Simulation summary

Calculations on 4H-Ge (+3% biaxial strain parallel to (10-10)) with DFT (PBEsol) (remark: doubtful: the k-mesh, or the interpolation on it, may be too coarse; without LO-TO splitting) yield a highest zone-center phonon of 270 cm⁻¹. In experiments on unstrained Ge (diamond, Fd-3m), the highest zone-centre phonon is 300.7 cm⁻¹ (single crystal, 298 K, Raman scattering).
With DFT (PBE), we obtain for HfCu (Pm-3m, #221) a density of states within about 0.2 eV of the Fermi level of 1.447 states/eV per atom and a mean Fermi velocity of 2.628 10⁵ m/s.
Calculations on YAgSi (P-62m, #189) with TPSS yield a density of states within about 0.2 eV of the Fermi level of 0.160 states/eV per atom.
With DFT (PBEsol), we obtain for ScTiO3 (R-3c, #167) (at the lattice parameters of ScYO3) a density of states within about 0.2 eV of the Fermi level of 0.711 states/eV per atom, a spin polarisation near the Fermi level of 99.96 % and a largest spin moment on one atom of 0.731 μB.
With DFT (PBEsol), we obtain for PbSiGe2 (P-4m2, #115) (+0.5% uniaxial deformation along [110]) (remark: doubtful) a density of states within about 0.2 eV of the Fermi level of 0.099 states/eV per atom.
With DFT (PBE), we obtain for Ba2LaTaO6 (Amm2, #38) a volume of 18 Å³ per atom.
With DFT (PBE), we obtain for TaIrO4 (Cmmm, #65) a density of states within about 0.2 eV of the Fermi level of 0.248 states/eV per atom.
Calculations on a sheet of ScSbS3 with DFT (PBEsol) yield a formation energy of -1.1 eV per atom.
With PET-OMat-S (machine-learned potential), we obtain for rocksalt ScSb (Fm-3m, #225) a shear modulus (Hill average) of 31.79 GPa, a Young's modulus (Hill average) of 81.80 GPa, an elastic constant C11 of 144.9 GPa, an elastic constant C12 of 23.28 GPa and an elastic constant C44 of 19.95 GPa.
Calculations on Ge6SiC5 (Cm, #8) (P = 12 GPa) with vdW-DF-cx yield a density of states within about 0.4 eV of the Fermi level of 0.173 states/eV per atom.
Calculations on C40 NbSi2 (P6_422, #181) (-1.5% uniaxial deformation along [1-100]) with DFT (PBEsol) yield a volume of 14 Å³ per atom. In the lab, unstrained NbSi2 (P6222) shows a volume of 14.60 Å³/atom (diffraction).
With DFT (PBE), we obtain for LaPt3B (P6/mmm, #191) a volume of 18 Å³ per atom.